formula  symmetry  system  observed  functional  remark  result
2H-AgAlO2  -  As incorporated on the Al sublattice (AsAl), 5.56% As  undoped AgAlO2 (orthorhombic β, Pna21): band gap 2.95 eV  rMS-RPBEl  -  calculated largest eigenvalue gap in the neighborhood of the Fermi level 1.006 eV; calculated occupied-unoccupied gap 1.006 eV
β-BeO  -  Se incorporated on the Be sublattice (SeBe), 12.5% Se  undoped BeO (wurtzite, P63mc): band gap 10.6 eV  r2SCAN  -  calculated largest eigenvalue gap in the neighborhood of the Fermi level 1.697 eV; calculated occupied-unoccupied gap 1.697 eV
Cs4RbCuO2Se  P4/mmm  N substituting for O, 1 in 8  -  HSE06  doubtful  calculated largest eigenvalue gap in the neighborhood of the Fermi level 1.273 eV; calculated occupied-unoccupied gap 1.273 eV
PNO  P32  -  -  PBEsol  -  calculated largest eigenvalue gap in the neighborhood of the Fermi level 5.341 eV; calculated occupied-unoccupied gap 5.341 eV
triclinic ordered Ga0.375Al0.625P0.5As0.5  P1, triclinic  Si incorporated on the Ga sublattice (SiGa) (site 3 of 3), 1 in 6  -  HSE06  -  calculated largest eigenvalue gap in the neighborhood of the Fermi level 1.673 eV; calculated occupied-unoccupied gap 0.000 eV
In3AlPSb3  Pmm2  neutral P interstitial, 32-atom cell  -  r²SCANh  -  calculated largest eigenvalue gap in the neighborhood of the Fermi level 0.640 eV; calculated occupied-unoccupied gap 0.640 eV; cell spin magnetic moment 1 Bohr magnetons; max. atomic spin moment ms 0.229 Bohr magnetons
monoclinic ordered Mg0.375Cd0.625Te  Pm, monoclinic  As incorporated on the Te sublattice (AsTe) (site 4 of 8), 1 in 16  -  HSE06  -  calculated largest eigenvalue gap in the neighborhood of the Fermi level 1.880 eV; calculated occupied-unoccupied gap 0.000 eV
orthorhombic perovskite KNbO3  -  -  -  r2SCAN  -  calculated largest eigenvalue gap in the neighborhood of the Fermi level 2.462 eV; calculated occupied-unoccupied gap 2.462 eV
orthorhombic CaSn2O5  Cmcm, orthorhombic  neutral Sn vacancy (VSn), 48-atom cell  -  DD-r²SCANH  -  calculated largest eigenvalue gap in the neighborhood of the Fermi level 4.129 eV; calculated occupied-unoccupied gap 4.129 eV; cell spin magnetic moment 2 Bohr magnetons; max. atomic spin moment ms 0.828 Bohr magnetons
cubic double perovskite Sr2AlTaO6  -  Pt incorporated on the Ta sublattice (PtTa), 1 in 4  -  HSE06  doubtful: the cells may be in different spin or electronic states, so their differences needn't come from the stated change  calculated largest eigenvalue gap in the neighborhood of the Fermi level 3.000 eV; calculated occupied-unoccupied gap 0.875 eV
hexagonal YZn3N3  P63/mmc, hexagonal  P incorporated on the N sublattice (PN) (6-fold site), 1 in 18  -  PBEsol  -  calculated largest eigenvalue gap in the neighborhood of the Fermi level 0.552 eV; calculated occupied-unoccupied gap 0.552 eV
Zn2Ga3AlO8  R-3m  -  -  LDA  -  calculated largest eigenvalue gap in the neighborhood of the Fermi level 2.760 eV; calculated occupied-unoccupied gap 2.760 eV
monoclinic HfS3  P21/m, monoclinic  -  optical gap 2.8 eV (ZrSe3 type, optical absorption)  HSE06+D3  -  calculated largest eigenvalue gap in the neighborhood of the Fermi level 1.924 eV; calculated occupied-unoccupied gap 1.924 eV
rhombohedral AgVF6  R-3, rhombohedral  Au incorporated on the Ag sublattice (Au_Ag), 1 in 4  -  r²SCAN+rVV10  -  calculated largest eigenvalue gap in the neighborhood of the Fermi level 0.739 eV; calculated occupied-unoccupied gap 0.739 eV
monoclinic Tl2TeCl2Br4  C2/m, monoclinic  In incorporated on the Tl sublattice (InTl), 1 in 8  -  HSE06  -  calculated largest eigenvalue gap in the neighborhood of the Fermi level 2.762 eV; calculated occupied-unoccupied gap 2.762 eV
MgCd2Cl6  -  neutral Cl vacancy (VCl) (next to 1 Cd and 2 Mg) in a sheet, 27-atom cell  -  MS1  -  calculated largest eigenvalue gap in the neighborhood of the Fermi level 2.785 eV; calculated occupied-unoccupied gap 0.955 eV
hexagonal La3CrAlS7  P63, hexagonal  neutral S vacancy (VS) (site 3 of 3), 24-atom cell  -  r2SCAN  -  calculated largest eigenvalue gap in the neighborhood of the Fermi level 0.431 eV; calculated occupied-unoccupied gap 0.431 eV
monoclinic Rb2OsO2F4  C2/m, monoclinic  N incorporated on the O sublattice (NO), 1 in 8  -  PBE0  -  calculated largest eigenvalue gap in the neighborhood of the Fermi level 2.874 eV; calculated occupied-unoccupied gap 2.874 eV; cell spin magnetic moment 1 Bohr magnetons; max. atomic spin moment ms 0.889 Bohr magnetons
β-GaSe  P63/mmc  Be substituting for Ga, 6.25% Be  undoped GaSe (P63/mmc): band gap 2.0 eV  PBEsol+D3(BJ)  -  calculated largest eigenvalue gap in the neighborhood of the Fermi level 0.506 eV; calculated occupied-unoccupied gap 0.000 eV
W3MoS7Se  Pm  neutral W interstitial, 24-atom cell  -  HSE06  doubtful: the cells may differ in a second way, such as a distortion that only some of them made, so their differences needn't come from the stated change  calculated largest eigenvalue gap in the neighborhood of the Fermi level 0.299 eV; calculated occupied-unoccupied gap 0.000 eV
cubic Ra2LaOsO6  Fm-3m, cubic  neutral Cu at an interstitial site (Cu_i), 30-atom cell  -  HSE06  not the ground state; doubtful  calculated largest eigenvalue gap in the neighborhood of the Fermi level 1.248 eV
Mg2Cd3Se5  I-4m2  As substituting for Se (site 1 of 3), 1 in 25  -  HSE06  -  calculated largest eigenvalue gap in the neighborhood of the Fermi level 1.904 eV; calculated occupied-unoccupied gap 0.000 eV
2H-GaAs  -  -  GaAs (phase not stated): band gap 1.42 eV (298 K, direct, high purity)  r²SCAN+D3(BJ)-ATM  -  calculated largest eigenvalue gap in the neighborhood of the Fermi level 1.062 eV; calculated occupied-unoccupied gap 1.062 eV
orthorhombic ZrNbO4F  P2221, orthorhombic  N incorporated on the O sublattice (NO) (next to 1 Nb), 1 in 16  -  DD-PBE0  doubtful  calculated largest eigenvalue gap in the neighborhood of the Fermi level 2.827 eV
CaTl2HgF6  P1  -  -  HSE06  -  calculated largest eigenvalue gap in the neighborhood of the Fermi level 4.522 eV; calculated occupied-unoccupied gap 4.522 eV
monoclinic LuVO4  C2/c, monoclinic  Re incorporated on the Lu sublattice (Re_Lu), 1 in 4  undoped LuVO4 (I41/amd): band gap 3.8 eV (single crystal)  HSE06  -  calculated largest eigenvalue gap in the neighborhood of the Fermi level 1.739 eV; calculated occupied-unoccupied gap 1.739 eV; cell spin magnetic moment 4 Bohr magnetons
chalcopyrite AgInS2  I-42d, tetragonal  Na incorporated on the Ag sublattice (NaAg), 10% Na  undoped AgInS2 (chalcopyrite, I-42d): band gap 1.9 eV (298 K, low-temperature form)  SCAN0  -  calculated largest eigenvalue gap in the neighborhood of the Fermi level 2.596 eV; calculated occupied-unoccupied gap 2.596 eV
Al3PO7  R3m  neutral O vacancy (3-fold site), 33-atom cell  -  WC  -  calculated largest eigenvalue gap in the neighborhood of the Fermi level 3.835 eV; calculated occupied-unoccupied gap 3.835 eV
monoclinic Mg3CdZn2Se6  Cm, monoclinic  neutral Mg vacancy (VMg) (site 3 of 3), 36-atom cell  -  PBEsol+D3(BJ)  doubtful: the moment doesn't fit the electron count, so bands are partly filled on this k-mesh  calculated largest eigenvalue gap in the neighborhood of the Fermi level 1.302 eV; calculated occupied-unoccupied gap 0.000 eV
monoclinic LaNbO4  -  Sc incorporated on the La sublattice (ScLa), 12.5% Sc  undoped LaNbO4 (monoclinic fergusonite, C2/c): band gap 4.35 eV (powder, UV-vis diffuse reflectance)  mTASK  -  calculated largest eigenvalue gap in the neighborhood of the Fermi level 4.997 eV; calculated occupied-unoccupied gap 4.997 eV
monoclinic YScIn2N4  C2/m, monoclinic  Ge incorporated on the In sublattice (GeIn) (site 2 of 2), 25% Ge  -  PBEsol  -  calculated largest eigenvalue gap in the neighborhood of the Fermi level 1.014 eV; calculated occupied-unoccupied gap 0.000 eV
monoclinic ordered Ga0.75Al0.25Sb  Pm, monoclinic  -  -  HSE06  -  calculated largest eigenvalue gap in the neighborhood of the Fermi level 0.763 eV; calculated occupied-unoccupied gap 0.763 eV